DFT results

| Crystal | Space group | Case | Functional | Remark | Result | experiment |
|---|---|---|---|---|---|---|
| Sr2AuCu | P2_1/m | (100) facet, 11.5 Å thick film | SOGGA | - | density of states within about 0.2 eV of the Fermi level 0.492 states/eV per atom | - |
| germanium phosphide | R-3m | ultrathin sheet, layer number N = 1 | DFT (LDA) | - | calculated band gap 1.2 eV | bulk GeP (C2/m): band gap 0.9 eV |
| Cd2SePo | I-42d | - | PET-MAD-S 1.6 (machine-learned potential) | - | energy of formation -0.6 eV per atom | - |
| NbW6CN6 | P3m1 | - | DFT-PBEsol | - | density of states within about 0.4 eV of the Fermi level 0.421 states/eV per atom; shear modulus (Hill average) 193.4 GPa; Young's modulus (Hill average) 499.2 GPa; elastic constant C11 684.4 GPa; elastic constant C12 209.7 GPa; elastic constant C13 255.0 GPa | - |
| Ir2PdSn4 | R-3m | (10-11) facet, 7.2 Å thick film | vdW-DF | - | density of states within about 0.2 eV of the Fermi level 0.533 states/eV per atom | - |
| Nb3Al2C | P4132 | As substituting for Al, 1 in 8 | hybrid DFT (HSE06) | doubtful: it includes the strain energy of another functional's geometry | substitution energy 0.9 eV | - |
| YHfCoAs2 | P63mc | neutral As-on-Hf antisite, 30-atom cell | WC | - | calculated gap between filled and empty levels 0.000 eV | - |
| rhombohedral BaBiO3 | R-3 | Sr substituting for Ba, 1 in 6 | hybrid DFT (HSE06) | - | substitution energy 0.2 eV | - |